Simulation summary

With HSE06 hybrid DFT, we obtain for CeBaN2 (space group P63/mmc) a calculated VBM–CBM gap of 1.51 eV.
Calculations on Mg3TeSe2 (space group P63/mmc) with HSE06 hybrid DFT yield a calculated VBM–CBM gap of 1.58 eV.
Calculations on NiAs-type MgTe (space group P63/mmc) (start: r²SCAN) with GW (G₀W₀@r2SCAN) yield a calculated VBM–CBM gap of 2.08 eV. As measured, MgTe (F-43m) has a band gap of 3.67 eV (2 K).
Calculations on Cd3Te2S (space group Cc) with G0W0 with spin-orbit coupling yield a calculated VBM–CBM gap of 1.53 eV.
Calculations on wurtzite GaSb with HSE06 hybrid DFT yield a calculated VBM–CBM gap of 0.74 eV. In experiments on GaSb (P63mc), the band gap is 0.84 eV (nanostructure, monochromated valence EELS onset).
Calculations on Mo2Hg2O7 (space group P-1) with HSE06 hybrid DFT yield a calculated VBM–CBM gap of 3.03 eV.
With HSE06 hybrid DFT, we obtain for LiLuMg12Se13S (space group P3m1) a calculated VBM–CBM gap of 0.80 eV.
With HSE06+D3, we obtain for SnAuBeCuTe4 (space group I-4) a calculated VBM–CBM gap of 0.64 eV.
With HSE06 hybrid DFT, we obtain for BiTlNaK (space group F-43m) (remark: without spin-orbit coupling) a calculated VBM–CBM gap of 0.69 eV.
Calculations on Ni2MgY6 (space group Immm) with r2SCAN meta-GGA yield a calculated VBM–CBM gap of 0.00 eV.
Calculations on Nb3TeIBr3Cl3 (space group P3m1) with DD-r2SCANH with spin-orbit coupling yield a calculated VBM–CBM gap of 1.91 eV.
Calculations on SrCsAsO3 (space group P213) with an optimally tuned hybrid with spin-orbit coupling yield a calculated VBM–CBM gap of 6.57 eV.
With HSE06 hybrid DFT, we obtain for Hf2TiSiO8 (space group I-4) a calculated VBM–CBM gap of 4.93 eV.
Calculations on GaLiRb2F6 (space group Fm-3m) with r2SCAN meta-GGA yield a calculated VBM–CBM gap of 7.36 eV.
With HSE06 hybrid DFT, we obtain for Mg2Si5N8 (space group Cc) a calculated VBM–CBM gap of 4.69 eV.
With DFT (PBEsol), we obtain for ZrSc3ON3 (space group Pm-3m) a calculated VBM–CBM gap of 0.00 eV.
Calculations on TiHf3Si4O16 (space group P-4m2) with HSE06 hybrid DFT yield a calculated VBM–CBM gap of 4.23 eV.
Calculations on HgTl2S2 (space group P-1) with r2SCAN meta-GGA yield a calculated VBM–CBM gap of 0.95 eV.
With r2SCAN+rVV10, we obtain for CsPdH3 (space group Immm) a calculated VBM–CBM gap of 1.96 eV.
With HSE06 hybrid DFT, we obtain for AlAuLi2As2 (space group Pna21) a calculated VBM–CBM gap of 1.21 eV.
With r2SCANh, we obtain for chalcopyrite MgSiP2 a calculated VBM–CBM gap of 2.08 eV. Experimentally, MgSiP2 (I-42d) has a band gap of 2.2 eV.
With HSE06 hybrid DFT, we obtain for PtTiSi (space group Pnma) (non-spin-polarized) a calculated VBM–CBM gap of 0.00 eV.
Calculations on Ge3Ir2Te3 (space group R-3) with HSE06 hybrid DFT yield a calculated VBM–CBM gap of 0.89 eV.
Calculations on AgYO2 (space group P21/c) with HSE06 hybrid DFT yield a calculated VBM–CBM gap of 1.85 eV.
Calculations on SnCdAgLiSe4 (space group I-4) with HSE06 hybrid DFT yield a calculated VBM–CBM gap of 1.67 eV.
With HSE06 hybrid DFT, we obtain for CaP3NOF18 (space group P1) a calculated VBM–CBM gap of 4.68 eV.
Calculations on GaGe8As (space group R3m) with HSE06 hybrid DFT yield a calculated VBM–CBM gap of 0.72 eV.
Calculations on Sr2MgTeO6 (space group C2/m) with HSE06 hybrid DFT yield a calculated VBM–CBM gap of 4.58 eV.
With r2SCAN+U+rVV10, we obtain for TiK2Cl6 (space group P21/c) (non-spin-polarized) a calculated VBM–CBM gap of 2.57 eV.
With HSE06 hybrid DFT, we obtain for Sn5MgY2CaSr3O18 (space group P21/m) a calculated VBM–CBM gap of 4.15 eV.
With r2SCAN meta-GGA, we obtain for Re2KCs3N6 (space group Cmc21) a calculated VBM–CBM gap of 1.86 eV.
Calculations on ReAl3O8 (space group Cmmm) with HSE06 hybrid DFT yield a calculated VBM–CBM gap of 2.10 eV.